DFT results

Compound & Symmetry & System & experiment & Method & Remark & Result \\
\hline
monoclinic ordered Mo0.75W0.25Se3 & Cm, monoclinic & - & - & r2SCAN+rVV10 & - & calculated density 5.412 g/cm³; ⟨d_NN⟩ 2.321 Å; lattice parameter a 12.77 Å; lattice constant b 9.245 Å; c-axis length 8.425 Å; conventional unit cell angle β 118.9 deg \\
rock-salt uranium monobismuthide & - & - & density = 11.52 g/cm³ (sodium chloride structure), a = 6.364 Å (300 K) & DFT (PBEsol) & - & calculated density 12.19 g/cm³; ⟨d_NN⟩ 3.122 Å; lattice parameter a 6.244 Å; mean distance between the bismuth site and the 6 closest atoms 3.122 Å \\
hexagonal PtIr9 & P-6m2, hexagonal & - & - & DFT (PBEsol) & - & calculated density 22.50 g/cm³; ⟨d_NN⟩ 2.695 Å; lattice parameter a 2.721 Å; c-axis length 22.16 Å; mean distance between the iridium site and the 12 closest atoms 2.715 Å \\
Hf3VCo2Ge3 & Amm2 & - & - & DFT (r2SCAN) & - & calculated density 11.04 g/cm³; ⟨d_NN⟩ 2.533 Å; lattice parameter a 3.678 Å; lattice constant b 11.23 Å; c-axis length 6.721 Å; mean distance between the vanadium site and the 12 closest atoms 2.804 Å \\
Cu2SiS4 & I-42m & - & - & DFT (r2SCAN) & - & calculated density 3.553 g/cm³; ⟨d_NN⟩ 2.167 Å; lattice parameter a 5.157 Å; c-axis length 9.962 Å; mean distance between the sulfur site and the 3 closest atoms 2.213 Å \\
orthorhombic germanium phosphide & Cmc21, orthorhombic & - & GeP (tetragonal high-pressure phase (distorted NaCl), quenched, I4mm): density = 4.9 g/cm³ (X-ray density) & r2SCAN+D3(BJ) & - & calculated density 3.956 g/cm³; ⟨d_NN⟩ 2.334 Å; lattice parameter a 3.617 Å; lattice constant b 21.26 Å; c-axis length 13.57 Å; mean distance between the germanium site and the 4 closest atoms 2.369 Å \\
orthorhombic silver orthovanadate & Imm2, orthorhombic & - & - & DFT (PBEsol) & - & calculated density 5.878 g/cm³; ⟨d_NN⟩ 1.882 Å; lattice parameter a 6.936 Å; lattice constant b 7.083 Å; c-axis length 5.043 Å; Ag-site bond distance averaged over the first neighbor shell 2.376 Å \\
hexagonal SnZr2 & P63/mmc, hexagonal & - & - & DFT (r2SCAN) & - & calculated density 7.542 g/cm³; ⟨d_NN⟩ 2.944 Å; lattice parameter a 5.062 Å; c-axis length 5.976 Å; smallest separation between any tin atom and another atom 2.923 Å \\
tetragonal magnesium germanium arsenide & P-4m2, tetragonal & - & - & DFT (PBEsol) & - & calculated density 4.159 g/cm³; ⟨d_NN⟩ 2.498 Å; lattice parameter a 4.021 Å; c-axis length 6.096 Å; mean distance between the magnesium site and the 4 closest atoms 2.575 Å \\
AgCu2GaTe4 & Pmm2 & - & - & DFT (r2SCAN) & - & calculated density 6.143 g/cm³; ⟨d_NN⟩ 2.572 Å \\
hexagonal magnesium nitride chloride & P-6m2, hexagonal & - & - & rev-vdW-DF2 & - & calculated density 2.209 g/cm³; ⟨d_NN⟩ 2.202 Å; lattice parameter a 3.724 Å; c-axis length 18.42 Å; Mg-site bond distance averaged over the first neighbor shell 2.150 Å \\
orthorhombic BeLi2SiTe4 & Fmm2, orthorhombic & - & - & DFT (PBEsol) & - & calculated density 4.383 g/cm³; ⟨d_NN⟩ 2.534 Å \\
tetragonal WCs2OBr5 & I4mm, tetragonal & - & - & DFT (r2SCAN) & doubtful: a missing or small moment may come from starting with too little spin, or none & calculated density 4.665 g/cm³; ⟨d_NN⟩ 2.654 Å; lattice parameter a 7.496 Å; c-axis length 10.96 Å; W-site bond distance averaged over the first neighbor shell 1.710 Å \\
monoclinic Lu2C3N6 & C2/m, monoclinic & - & - & hybrid DFT (HSE06) & - & calculated density 5.801 g/cm³; ⟨d_NN⟩ 1.414 Å; lattice parameter a 14.11 Å; lattice constant b 3.710 Å; c-axis length 5.168 Å; conventional unit cell angle β 95.85 deg \\
HfTa4W5 & P4/mmm & - & - & DFT (r2SCAN) & - & calculated density 17.66 g/cm³; ⟨d_NN⟩ 2.798 Å; lattice parameter a 3.240 Å; c-axis length 16.32 Å; mean distance between the hafnium site and the 8 closest atoms 2.885 Å \\
Mg2Y6N & Fm-3m & - & - & DFT (PBEsol) & - & calculated density 4.262 g/cm³; ⟨d_NN⟩ 2.611 Å; lattice parameter a 9.757 Å; Y-site bond distance averaged over the first neighbor shell 2.371 Å \\
rhombohedral WCdMg3O6 & R3m, rhombohedral & - & - & DFT (r2SCAN) & - & calculated density 5.553 g/cm³; ⟨d_NN⟩ 1.951 Å; lattice parameter a 3.345 Å; c-axis length 43.08 Å; mean distance between the tungsten site and the 5 closest atoms 1.976 Å \\
Zr2Ru3IrSi2Ge & Amm2 & - & - & DFT (r2SCAN) & - & calculated density 9.764 g/cm³; ⟨d_NN⟩ 2.503 Å; lattice parameter a 3.916 Å; lattice constant b 10.54 Å; c-axis length 6.648 Å; mean distance between the iridium site and the 7 closest atoms 2.664 Å \\
AgAu2CuIn2 & P3m1 & - & - & DFT (PBEsol) & - & calculated density 12.60 g/cm³; ⟨d_NN⟩ 2.762 Å; lattice parameter a 4.631 Å; c-axis length 5.638 Å; mean distance between the silver site and the 11 closest atoms 2.916 Å \\
tetragonal GaAuCa2Se4 & I-42m, tetragonal & - & - & DFT (r2SCAN) & - & calculated density 4.646 g/cm³; ⟨d_NN⟩ 2.556 Å; lattice parameter a 6.211 Å; c-axis length 12.28 Å; mean distance between the calcium site and the 4 closest atoms 2.815 Å \\
monoclinic MnCu2F6 & C2/m, monoclinic & - & - & DFT (PBEsol) & - & calculated density 4.889 g/cm³; ⟨d_NN⟩ 1.954 Å; lattice parameter a 5.015 Å; lattice constant b 8.768 Å; c-axis length 4.574 Å; conventional unit cell angle β 91.12 deg \\
cubic InCu7 & Fm-3m, cubic & - & - & DFT (r2SCAN) & - & calculated density 9.154 g/cm³; ⟨d_NN⟩ 2.618 Å; lattice parameter a 7.405 Å; mean distance between the copper site and the 12 closest atoms 2.618 Å \\
C6H10N22O4 & P-1 & at 3 GPa & - & r2SCAN+D3(BJ) & - & calculated density 2.098 g/cm³; ⟨d_NN⟩ 1.194 Å; distance from carbon to the closest atom in its first coordination shell 1.299 Å; longest C–neighbour distance in the first coordination sphere 1.426 Å; volume change -13.50 % \\
rhombohedral ZrSnTiS3Se3 & R3, rhombohedral & - & - & r2SCAN+D3(BJ) & - & calculated density 4.663 g/cm³; ⟨d_NN⟩ 2.520 Å; lattice parameter a 6.352 Å; c-axis length 18.07 Å; mean distance between the tin site and the 6 closest atoms 2.636 Å \\
L12 PtFe3 & Pm-3m, cubic & uniaxial strain ∥ [110]: +4.5% & - & DFT (r2SCAN) & - & calculated density 11.55 g/cm³; ⟨d_NN⟩ 2.591 Å; distance from platinum to the closest atom in its first coordination shell 2.591 Å; longest Pt–neighbour distance in the first coordination sphere 2.790 Å; avg. transverse strain ε_T -2.138 % \\
MoCr3B4 & Pm & - & - & DFT (PBEsol) & - & calculated density 7.019 g/cm³; ⟨d_NN⟩ 1.977 Å; lattice parameter a 4.252 Å; lattice constant b 2.940 Å; c-axis length 5.589 Å; conventional unit cell angle β 91.77 deg \\
SnCl2 & P-3m1 & - & SnCl2 (orthorhombic, Pnma): density = 3.95 g/cm³ (298 K) & r2SCAN+rVV10 & - & calculated density 3.563 g/cm³; ⟨d_NN⟩ 2.860 Å; lattice parameter a 4.234 Å; c-axis length 5.691 Å; smallest separation between any tin atom and another atom 2.860 Å \\
tetragonal AlTl8 & I4/mmm, tetragonal & - & - & DFT (PBEsol) & - & calculated density 11.15 g/cm³; ⟨d_NN⟩ 3.235 Å; lattice parameter a 11.53 Å; c-axis length 3.724 Å; mean distance between the thallium site and the 12 closest atoms 3.453 Å \\
PdNiCuIn & Pmmm & - & - & DFT (r2SCAN) & - & calculated density 10.11 g/cm³; ⟨d_NN⟩ 2.660 Å; lattice parameter a 3.676 Å; lattice constant b 3.845 Å; c-axis length 3.994 Å; mean distance between the indium site and the 12 closest atoms 2.715 Å \\
tetragonal Al4NiCuRu2 & P4mm, tetragonal & - & - & DFT (r2SCAN) & - & calculated density 6.979 g/cm³; ⟨d_NN⟩ 2.522 Å; lattice parameter a 2.997 Å; c-axis length 11.45 Å; mean distance between the copper site and the 14 closest atoms 2.732 Å \\
hexagonal palladium(II) selenide & P63/mmc, hexagonal & - & PdSe (P42/m): density = 7.8 g/cm³ & DFT (PBEsol) & - & calculated density 8.621 g/cm³; ⟨d_NN⟩ 2.620 Å; lattice parameter a 3.826 Å; c-axis length 5.635 Å; mean distance between the selenium site and the 6 closest atoms 2.620 Å \\
tetragonal CuFr2Br5 & P4/mmm, tetragonal & - & - & DFT (r2SCAN) & - & calculated density 4.890 g/cm³; ⟨d_NN⟩ 2.801 Å; lattice parameter a 7.436 Å; c-axis length 5.582 Å; Br-site bond distance averaged over the first neighbor shell 2.554 Å \\